Simulation summary

* HfO<sub>6</sub>SnZn<sub>2</sub> (space group R3): PBEsol arithmetic mean of the Voigt and Reuss shear moduli 78.82 GPa, aggregate Young's modulus Y (VRH) 207.0 GPa, elastic stiffness c11 313.8 GPa, elastic stiffness c12 148.4 GPa, elastic stiffness c13 125.3 GPa
* YSc2InN4 (space group R-3m): optB88-vdW m<sub>h</sub>* (harmonic average over directions) 0.416 m0
* rhombohedral FeLaO<sub>3</sub>: PBEsol m<sub>h</sub>* (harmonic average over directions) 0.520 m0, maximum local spin moment 3.653 Bohr magnetons [expt.: FeLaO3 (orthorhombic perovskite, Pnma): ordered moment 4.6 μB (for Fe)]
* AlN<sub>2</sub>Y (space group P4/mmm): AM05 heat of formation -1.2 eV/atom
* GeSb2STe3, sheet, -3% uniaxial strain in its plane, at right angles to a shortest lattice vector: PBEsol (remark: doubtful: the gap is so narrow that the bands may be inverted) m<sub>h</sub>* (harmonic average over directions) 0.143 m0
* 15R-SZn, at 3 GPa: r2SCAN theoretical band gap 3.0 eV [expt.: SZn (phase not stated) at ambient pressure: band gap 3.6 eV (300 K)]
* ordered Ge<sub>0.0625</sub>Si<sub>0.9375</sub> (space group Amm2), +1% biaxial strain in the (010) plane: optB88-vdW m<sub>h</sub>* (harmonic average over directions) 0.224 m0
* Al<sub>2</sub>NP (space group P3m1), +1% biaxial strain in the (11-20) plane: PBE elastic strain energy 1.829 meV/atom, half-trace of the in-plane stress tensor (compression negative) 2.031 GPa